Simulation summary

When niobium dioxychloride (space group Ama2) is calculated with optB86b-vdW, the calculated band gap Eg is 2.05 eV. Measurements on ScTlS2 (P63/mmc) find a band gap of 1.51 eV (optical). We ran DD-r²SCANH with spin-orbit coupling on ScTlS2 (space group P6_3/mmc) and found that its calculated band gap Eg is 1.49 eV. When K2GeP2 (space group Ibam) is calculated with r²SCAN+rVV10, the mean refractive index change per unit pressure is 10.48 10⁻³ per GPa, the maximum stress-optic constant C is 31.54 per TPa, the largest longitudinal-mode acousto-optic figure of merit is 20.22 10⁻¹⁵ s³/kg and the largest Brillouin scattering figure of merit n⁷p²/ρv is 926 10⁻⁹ m² s/kg. We ran r²SCAN+rVV10 on Hg2AgAsI2 (space group I-42d) and found that its magnetization M is 0.00 μB per atom. When RbNaPbO3 (space group C2/c) is calculated with r²SCAN+rVV10, the largest Brillouin scattering figure of merit n⁷p²/ρv is 149.9 10⁻⁹ m² s/kg, the mean refractive index change per unit pressure is 3.49 10⁻³ per GPa, the maximum stress-optic constant C is 17.27 per TPa and the largest longitudinal-mode acousto-optic figure of merit is 7.70 10⁻¹⁵ s³/kg. We ran optB86b-vdW on Ge2SeS (space group R3m) and found that its V/N is 21.6 A^3/atom. We ran PBEsol, harmonic on TiGeO4 (space group P2/c) and found that its minimum PBEsol ω_opt at Γ (< 0 if imaginary) is 162 1/cm, its highest Γ-point phonon frequency without LO-TO splitting (PBEsol) is 781 1/cm, its lowest phonon frequency at cell-doubling q-points (PBEsol, negative if imaginary) is 98 1/cm, its most negative phonon frequency (PBEsol, 0 if no imaginary modes) is 0 1/cm, its PBEsol highest phonon frequency ω_max is 805 1/cm and its centroid of the PBEsol phonon density of states is 406 1/cm. When Fe2LaSrN3 (space group C2) is calculated with r²SCAN, the density is 5.40 g/cm^3, the energy relative to competing phases is -12 meV/atom and the cohesive energy (E_coh) is 5.06 eV/atom. We ran r²SCAN+rVV10 on Au3BaRb2Sb3 (space group P6_3/mcm) and found that its magnetization M is 0.00 μB per atom. When SrHgO2 (space group R-3m) is calculated with r²SCAN, the calculated Kane energy at the minimum direct band gap is 0.00 eV. When NbWB2 (space group Amm2) is calculated with PBEsol, the ξ_clean is 223 nm, the twice the first moment of the Eliashberg function α²F(ω) is 868 meV², the relative spread of the superconducting gap Δk across the Fermi surface is 41 %, the London penetration depth λL in the clean limit is 39 nm and the electron-phonon-coupling-weighted log-average phonon energy is 28.7 meV. In experiments on AlTa3C2 (P63/mmc), the density is 12.2 g/cm³ (theoretical density from lattice parameters). We ran r²SCAN on AlTa3C2 (space group P6_3/mmc) and found that its density is 12.45 g/cm^3, its energy relative to competing phases is -15 meV/atom, its cohesive energy (E_coh) is 7.77 eV/atom and its DOS(EF) is 0.07 per eV per atom.